First-principles data

Measurements on PtGe2 (Pnnm) find a volume of 17.39 Å³/atom (diffraction). We ran DFT-r2SCAN on PtGe<sub>2</sub> (platinum digermanide) [Fm-3m] and found that its mean atomic volume is 18 Å³/atom.
We ran r²SCAN+rVV10 on Ca<sub>7</sub>N [P-3m1] and found that its density is 1.77 g cm⁻³, its E<sub>coh</sub> is 2.85 eV/atom and its electronic density of states at the Fermi level N(E<sub>F</sub>) is 0.74 per eV per atom.
When Ni<sub>2</sub>Hg<sub>3</sub>Te<sub>2</sub>Cl<sub>6</sub> [P-3m1] is calculated with DFT-r2SCAN, the density is 5.50 g cm⁻³, the ΔE vs. competing phases is 7 meV per atom and the E<sub>coh</sub> is 2.55 eV/atom.
When K<sub>2</sub>O<sub>2</sub> (potassium peroxide) [Cmce] is calculated with DFT-HSE06, the computed E<sub>g</sub> is 4.1 eV.
Measurements on TiO2 (anatase, I41/amd) find a smallest direct gap of 3.5 eV. We ran G0W0@r²SCAN on TiO<sub>2</sub> (titania) [Pbcn] (start: r²SCAN) and found that its minimum over k of E<sub>c</sub>(k) − E<sub>v</sub>(k) in r2SCAN-based G0W0 is 3.84 eV and its energy of the minimum direct gap above E<sub>g</sub> in r²SCAN-based G₀W₀ is 0.00 eV.
When Cr<sub>2</sub>YO<sub>6</sub> [P-31m] is calculated with r²SCAN+U, the density is 4.72 g cm⁻³, the ΔE vs. competing phases is 99 meV per atom and the electronic density of states at the Fermi level N(E<sub>F</sub>) is 0.28 per eV per atom.
When Ca<sub>3</sub>CN<sub>2</sub>Te<sub>2</sub> [C2/m] is calculated with DFT-r2SCAN, the heat of formation is -1.4 eV/atom.
We ran r²SCAN+rVV10 on CsCuCl<sub>3</sub> (cesium trichlorocuprate(II)) [P-3] and found that its density is 2.46 g cm⁻³ and its E<sub>coh</sub> is 3.15 eV/atom.
When tetragonal Rb2KInF6 is calculated with DFT-r2SCAN, the density is 3.90 g cm⁻³, the ΔE vs. competing phases is -12 meV per atom and the E<sub>coh</sub> is 4.00 eV/atom.
When FeLuO<sub>3</sub> [Fddd] is calculated with r²SCAN+U, the heat of formation is -2.7 eV/atom.
We ran DFT-r2SCAN on Bi<sub>2</sub>CoSc<sub>6</sub> [P-62m] and found that its maximum local moment m<sub>max</sub> is 1.10 μB, its net magnetization is 0.18 T, its magnitude of the spin polarization at the Fermi level is 42 % and its min(E<sub>non</sub>-FM) − E<sub>FM</sub> is 57 meV per magnetic atom.
When Be<sub>2</sub>B<sub>2</sub>O<sub>5</sub> [C2/c] is calculated with DFT-HSE06, the computed E<sub>g</sub> is 7.4 eV.
We ran DFT-HSE06 on Zn<sub>2</sub>CaSb<sub>2</sub> [P-3m1] and found that its net spin moment is 0.0 Bohr magnetons per atom.
We ran r²SCAN+U on IrCo<sub>3</sub>Sr<sub>4</sub>O<sub>12</sub> [P1] and found that its net spin moment is 0.0 Bohr magnetons per atom.
When Ba3EuO3Cl3 [R3] is calculated with DFT-r2SCAN, the density is 4.65 g cm⁻³, the ΔE vs. competing phases is 153 meV per atom and the E<sub>coh</sub> is 4.91 eV/atom.
We ran DFT-r2SCAN on Cu<sub>3</sub>LiK<sub>2</sub>S<sub>4</sub> [C222] and found that its density is 3.47 g cm⁻³, its E<sub>coh</sub> is 3.53 eV/atom and its electronic density of states at the Fermi level N(E<sub>F</sub>) is 0.74 per eV per atom.